Crystal, Space group, Case, Theory, Remark, Result, experiment
orthorhombic BrFeMnP, Pmm2, "atomically thin sheet, layer count 1", rVV10, doubtful, work function 5.40 eV, -
rhombohedral O₈S₂V, R3, "neutral interstitial lithium atom, 33-atom host supercell", PBEsol+U, -, cell spin magnetic moment 4.001 μB; largest atomic spin magnetic moment 1.683 μB, -
orthorhombic B₄Fe₂Mo (001) surface, Immm, 6.3 Å thick layer, DFT (PBEsol), -, mean nearest-neighbor separation 1.937 Å; separation of the film's two opposite outermost atomic planes 4.551 Å; minimum interatomic distance 1.792 Å, -
zinc-blende magnesium telluride (110) surface, -, 11.5 Å thick layer, DFT (PBE), -, conduction band minimum below the vacuum level 3.32 eV, -
orthorhombic AlInN₄Sc₂, Pmmm, -, DFT (PBE), -, K0 194 GPa, -
Ba2FeNbO6, P4/mmm, -, DFT (PBEsol), not the ground state, K0 135 GPa, -
rutile germanium dioxide (001) surface, -, 5.8 Å thick layer, PBE+rVV10L, -, calculated bandgap energy 2.26 eV, "bulk GeO2 (rutile, P42/mnm): band gap 4.68 eV (10 K, optical absorption)"
rhombohedral K₂P₃Pb, R3̄m, -, r2SCAN+rVV10, doubtful: it includes the strain energy of another functional's geometry, formation enthalpy -0.02 eV/atom, -
orthorhombic cadmium indium selenide, Aem2, "tin atom occupying an indium lattice site (site 1 of 2), Sn doping level: 25%", DFT (PBEsol), -, length of lattice vector a 8.265 Å; unit cell dimension b 8.716 Å; c-axis length 11.15 Å; mean dopant–neighbour distance over the 4 closest atoms 2.696 Å; atomic volume change ΔΩ/Ω0 1.681 %, -
hexagonal Mn₃Sn₂V₃, P6̄m2, -, DFT (PBEsol), -, volume per atom 14.1 Å3/atom, -
monoclinic AgAl₃ (001) surface, C2/m, 9.9 Å thick layer, DFT (PBE), -, mean nearest-neighbor separation 2.699 Å; separation of the film's two opposite outermost atomic planes 8.240 Å; minimum interatomic distance 2.666 Å, -
tetragonal AlInN₂ (110) surface, I4̄2d, 6.6 Å thick layer, DFT (PBEsol), -, specific surface energy 1.90 J m⁻², -
rhombohedral C₂HfZr, R3̄m, "boron atom occupying a carbon lattice site, site fraction 1/32", DFT (r2SCAN), doubtful, substitutional energy 1.49 eV, -
rock-salt ZrN, Fm-3m, "(001) surface, 6.8 Å film", rev-vdW-DF2, -, work function 2.68 eV, ZrN (Fm-3m): work function 3.9 eV
orthorhombic MoTi (100) surface, Cmmm, 11.1 Å thick layer, DFT (LDA), doubtful: it includes the strain energy of another functional's geometry, specific surface energy 2.84 J m⁻², -
trigonal SSe₇W₄, P3m1, "neutral tungsten vacancy (site 1 of 4), 36-atom host supercell", PBE+D3(BJ), doubtful, cell spin magnetic moment 0.374 μB; largest atomic spin magnetic moment 0.045 μB, -
rhombohedral ClLi₄P (112̄0) surface, R3̄m, 10.5 Å thick layer, PBE0@PBE, -, calculated bandgap energy 2.69 eV, -
SnGeSe4, P2/m, "sheet, 2 layers", revPBE+D3(BJ), -, conduction band minimum below the vacuum level 5.69 eV, -
rhombohedral CuSe₂Zn, R3m, -, PBE+D3(BJ), -, density of states within about 0.2 eV of the Fermi energy 0.473 states/eV per atom; mean Fermi velocity ⟨vF⟩ 4.585 10⁵ m/s, -
gallium antimonide, -, -, WC, -, volume per atom 28.6 Å3/atom, -
monoclinic CdCl₄Zn, C2/m, "atomically thin sheet, 2-layer", PBE+D3(BJ), -, valence band maximum below the vacuum level 7.80 eV, -
trigonal CIn₂O (112̄0) surface, P3m1, 3.7 Å thick layer, DFT (PBE), -, specific surface energy 0.71 J m⁻², -
monoclinic B₂CoNi (001) surface, P2₁/m, 16.0 Å thick layer, r2SCAN+rVV10, doubtful: it includes the strain energy of another functional's geometry, specific surface energy 2.77 J m⁻², -
tetragonal CoFePd, I4mm, -, DFT (PBE), -, length of lattice vector a 2.812 Å; c-axis length 9.830 Å, -
cubic GaMo₄S₈ (001) surface, F4̄3m, 14.5 Å thick layer, DFT (PBEsol), -, density of states within about 0.2 eV of the Fermi energy 0.525 states/eV per atom; electron spin polarization in an energy window around EF -4.81 %; largest atomic spin magnetic moment 0.062 μB, -
TaNb2CN2, Imm2, "(010) surface, 4.4 Å film", DFT (PBEsol), -, specific surface energy 1.50 J m⁻², -
tetragonal H₂MgNi, P4/mmm, "+1% biaxial strain in the (001) plane, indexed on the ordered cell", DFT (PBE), -, density of states within about 0.4 eV of the Fermi energy 0.178 states/eV per atom, -
rhombohedral nickel bromide, R3̄m, "atomically thin sheet, 3-layer", r2SCAN+rVV10, -, mean nearest-neighbor separation 2.536 Å; thickness t measured between outermost atomic centres 15.09 Å; average interlayer spacing 6.125 Å, -
CdHgTe₂, -, "thin film exposing the (112̄0) face, around 9 Å thick, {110} surface in the parent cubic setting, substitutional Se on the outermost Te sites", LAK, -, valence band maximum below the vacuum level 5.53 eV, -
orthorhombic AsCa₃N, Pnma, -, DFT (PBEsol), -, length of lattice vector a 6.646 Å; unit cell dimension b 9.443 Å; c-axis length 6.645 Å; crystal density 3.332 g cm⁻³; mean nearest-neighbor separation 2.508 Å; average distance between As and its 12 nearest neighbours 3.337 Å, "a = 6.711, b = 9.52, c = 6.716 Å (diffraction, on the paper's own axes)"
cuprite-type silver oxide, Pn3̄m, "neutral silver vacancy, 48-atom host supercell", DFT (PBEsol), -, calculated E_LUMO − E_HOMO 0.000 eV, -
rutile (titanium dioxide), -, "vanadium atom occupying a titanium lattice site, site fraction 1/8", DFT (PBEsol), doubtful, cell spin magnetic moment 1 μB, -